Calculated properties

Within PBEsol+D3(BJ), orthorhombic CuGeO3 [Pmma] (-1.5% uniaxial strain along [010], other dimensions held) (remark: not the ground state) is found to have a maximum spin magnetic moment on a single atom of 0.584 μB.
PbAgSeI [R3m] was studied in PBE0, where its computed lowest direct bandgap equals 2.729 eV.
Within DFT-PBEsol, SrPdAl3 [I4mm] is found to have a D(E) averaged from about 0.2 eV below to about 0.2 eV above EF of 0.461 states/eV per atom, a G_Hill of 37.20 GPa, a modulus of elasticity (Hill average) of 95.62 GPa, a C11 of 125.7 GPa, a C12 of 29.29 GPa and a C13 of 60.49 GPa.
Within DFT (r2SCAN), YIr4In [F-43m] is found to have a volume of 17.4 Å³ per atom.
Within DFT (r2SCAN), the copper indium gallium selenide Cu2InGaSe4 [I-4] is found to have a lowest zone-centre optic mode frequency (negative when imaginary) of 60.52 cm-1, a direction-averaged lattice contribution to the thermal conductivity at 300 K of 6.340 W m⁻¹ K⁻¹, a κL (⊥ c, 300 K) of 6.289 W m⁻¹ K⁻¹, a c-axis component of the lattice thermal conductivity tensor at 300 K of 6.443 W m⁻¹ K⁻¹ and an isotropic average of the lattice thermal conductivity tensor at 300 K in the absence of isotopic disorder of 6.382 W m⁻¹ K⁻¹.
the lanthanum rhodium germanide La2Rh3Ge [R-3m] (biaxial ε∥ = -4.5%, (0001) plane) was studied in vdW-DF3-opt2, where its D(E) averaged from about 0.2 eV below to about 0.2 eV above EF equals 0.621 states/eV per atom, its strain energy equals 54.51 meV atom⁻¹ and its average of the two in-plane principal stresses (tension taken as positive) equals -10.79 GPa.
LiLaSe2 [P-3m1] was studied in PET-OMAD-S (machine-learned potential), where its C44 equals 5.53 GPa, its isotropic Poisson ratio (VRH) equals 0.346, its polycrystalline longitudinal elastic wave velocity vl equals 2.949 km/s, its polycrystalline shear wave velocity equals 1.430 km/s and its elastic-constant Debye temperature TD equals 162.6 K.
CdAu2GeTe4 [I-42m] was studied in DFT (r2SCAN) (remark: without LO-TO splitting), where its highest Γ-point phonon frequency equals 208 cm-1.
Within DFT-PBEsol, GaYCO [R-3m] (using the YAlCO cell parameters) is found to have an average distance from each atom to its closest neighbor of 2.073 Å and an average distance from the Ga site to the atoms in its nearest-neighbour shell of 1.912 Å.
Within PET-OMAD-S (machine-learned potential), the Nb-W compound NbW3 [Fm-3m] is found to have a polycrystalline longitudinal elastic wave velocity vl of 4.835 km/s, a polycrystalline shear wave velocity of 2.432 km/s and an elastic-constant Debye temperature TD of 321.6 K.
the strontium indium oxide Sr3InO [Pm-3m] was studied in DFT-PBEsol, where its D(E) averaged from about 0.2 eV below to about 0.2 eV above EF equals 0.978 states/eV per atom, its G_Hill equals 18.09 GPa, its modulus of elasticity (Hill average) equals 47.55 GPa, its C11 equals 51.79 GPa, its C12 equals 38.10 GPa and its C44 equals 33.86 GPa.
the barium scandium telluride BaScTe3 [C2/m] was studied in hybrid DFT (HSE06), where its computed band gap equals 1.49 eV.
In2SnPb [I-4m2] (-1% uniaxial strain along [010]) was studied in DFT-PBEsol (remark: without LO-TO splitting), where its highest Γ-point phonon frequency equals 105 cm-1.
Within DFT (r2SCAN), the K-Li-Bi compound KLi2Bi [R-3m] is found to have a mh* (harmonic average over directions) of 0.241 m0.
Ca4B2O6BrCl [P3m1] was studied in MACE-MPA-0+D3(BJ) (machine-learned potential) (remark: without LO-TO splitting), where its highest Γ-point phonon frequency equals 1238 cm-1.
HfZrCN [I41md] was studied in hybrid DFT (HSE06), where its formation energy from the elements equals -1.50 eV/atom.
the potassium magnesium cadmium arsenide K2MgCdAs2 [P-4m2] was studied in DFT (LDA), where its computed lowest direct bandgap equals 0.392 eV.
Within hybrid DFT (HSE06), the beryllium mercury selenide BeHg4Se5 [I-4] (biaxial ε∥ = +2%, (001) plane) is found to have a computed lowest direct bandgap of 0.500 eV, a strain energy of 3.653 meV atom⁻¹ and an average of the two in-plane principal stresses (tension taken as positive) of 1.106 GPa.
the Sr-Ag-In compound Sr2AgIn3 [Cm] was studied in DFT-PBEsol, where its lowest zone-centre optic mode frequency (negative when imaginary) equals 60.31 cm-1, its total EPC strength λ equals 0.387 and its average distance an electron travels between collisions at 300 K equals 6.467 nm.
In experiments on Sc2O3 (cubic, Ia-3), the density is 3.841 g/cm³ (theoretical density). Within DFT (r2SCAN), Sc2O3 [R-3c] is found to have a crystallographic density Dx of 3.923 g/cm^3, an average distance from each atom to its closest neighbor of 2.065 Å, an a of 5.333 Å, a unit cell dimension c of 14.22 Å and a Sc–neighbour distance averaged over the 6 closest atoms of 2.129 Å.
Within DFT-PBEsol, GaAlAsSb [Pmm2] (remark: doubtful: the gap is so narrow that the bands may be crossed or inverted) is found to have a computed band gap of 0.11 eV.
Within BLYP, Pd3Si2 [R-3m] (+2.4% biaxial strain in the (0001) plane) is found to have a D(E) averaged from about 0.2 eV below to about 0.2 eV above EF of 0.481 states/eV per atom.
As measured, KN3 (I4/mcm) has a volume of 16.62 Å³/atom (diffraction). Within PET-MAD-S 1.6 (machine-learned potential), the potassium nitride KN3 [P4/mmm] is found to have a volume of 17.3 Å³ per atom.
Within hybrid DFT (HSE06), the Ca-La-Ir-Cu compound CaLaIrCu [Amm2] is found to have a lowest zone-centre optic mode frequency (negative when imaginary) of 78.91 cm-1.
the Li-Zr-Rh-Pb compound LiZrRhPb [F-43m] was studied in WC, where its me* equals 2.55 m0.
Within DFT (LDA), Al3InAs2Sb2 [R3m] (biaxial ε∥ = +1.5%, (0001) plane) is found to have a strain energy of 4.746 meV atom⁻¹ and an average of the two in-plane principal stresses (tension taken as positive) of 1.860 GPa.
the Sc-Zr-Ti-In compound Sc2ZrTiIn2 [P-3m1] was studied in DFT (r2SCAN), where its D(E) averaged from about 0.4 eV below to about 0.4 eV above EF equals 0.595 states/eV per atom, its spin polarization near the Fermi level equals 11.41 %, its Γ-point frequency of the computational cell's topmost phonon branch equals 236.9 cm-1 and its maximum spin magnetic moment on a single atom equals 1.812 μB.
FeCaSrBaO5 [Imm2] (at 8 gigapascals) was studied in hybrid DFT (HSE06) (remark: doubtful: the cell isn't fully relaxed), where its computed band gap equals 0.00 eV.
Within r2SCAN+SOC, ordered GaP0.2As0.8 [I-4] is found to have a formation energy from the elements of -0.47 eV/atom.
Within hybrid DFT (HSE06), Ti2TaGe3 [P2/m] is found to have a formation energy from the elements of -0.28 eV/atom.
Within r2SCAN+rVV10, the ruthenium gold fluoride RuAuF6 [R-3] (remark: not the ground state) is found to have a formation energy from the elements of -1.60 eV/atom.
the lanthanum platinum arsenide LaPtAs [I41md] was studied in DFT (r2SCAN), where its a equals 4.242 Å, its unit cell dimension c equals 15.16 Å, its crystallographic density Dx equals 9.953 g/cm^3 and its average distance from each atom to its closest neighbor equals 2.734 Å.